Simulation summary

At the HSE06@PBE level, Zn2SSe (P3m1, No. 156) (+3% [11-20] uniaxial strain) shows a calculated band gap of 2.35 eV.

At the B3LYP level, anatase TiO2 (I41/amd) (-0.8% biaxial strain in the (100) plane) shows a calculated band gap of 3.79 eV. As measured, unstrained TiO2 (I41/amd) has a band gap of 3.31 eV (powder, diffuse reflectance).

At the r²SCAN level, Cd4SeTe3 (Pmm2) (-1.5% biaxial strain in the (100) plane) shows a calculated band gap of 1.01 eV.

At the HSE06@PBE level, MgZn2O3 (P3m1, No. 156) shows a calculated band gap of 2.97 eV. Experiment gives MgZn2O3 (alloy, P63mc) a band gap of 3.99 eV (film, optical transmission).